Simulation summary

HSE gives monoclinic IrP<sub>3</sub>O<sub>9</sub> [Cc, #9] a theoretical energy band gap of 4.30 eV.

r²SCAN predicts that tetragonal Zr<sub>6</sub>TiPd [I4/mmm, #139] has a theoretical energy band gap of 0.00 eV.

GW (G0W0@r2SCAN) gives orthorhombic BaMgF<sub>4</sub> [Cmc2<sub>1</sub>, #36] a theoretical energy band gap of 11.59 eV. As measured, BaMgF4 (Cmc21) has an optical gap of 9.5 eV (absorption onset from transmission and excitation spectra).

r²SCAN predicts that NdTbCu2O2Se2 [P4mm] (remark: 4f levels left out) has a theoretical energy band gap of 1.75 eV.

HSE predicts that monoclinic KOH [P2<sub>1</sub>/c, #14] has a theoretical energy band gap of 5.60 eV.

r²SCAN predicts that Cs3TbF6 [Fm-3m, cubic] (remark: 4f levels left out) has a theoretical energy band gap of 6.55 eV.

r2SCAN+U gives monoclinic CaBiFeO<sub>5</sub> [P2<sub>1</sub>/c, #14] a theoretical energy band gap of 1.24 eV.

HSE gives rhombohedral K<sub>3</sub>Ag<sub>3</sub>As<sub>2</sub> [R-3m, #166] a theoretical energy band gap of 1.64 eV.

HSE gives monoclinic BaMnNpO<sub>5</sub> [C2/c, #15] a theoretical energy band gap of 2.39 eV.

r²SCAN gives HoCo2In [Pmma] (remark: 4f levels left out) a theoretical energy band gap of 0.00 eV.

HSE predicts that monoclinic SrPdNpSe<sub>3</sub> [P2<sub>1</sub>/m, #11] has a theoretical energy band gap of 0.00 eV.

HSE gives monoclinic CoNb<sub>2</sub>O<sub>6</sub> [C2/m, #12] a theoretical energy band gap of 2.76 eV.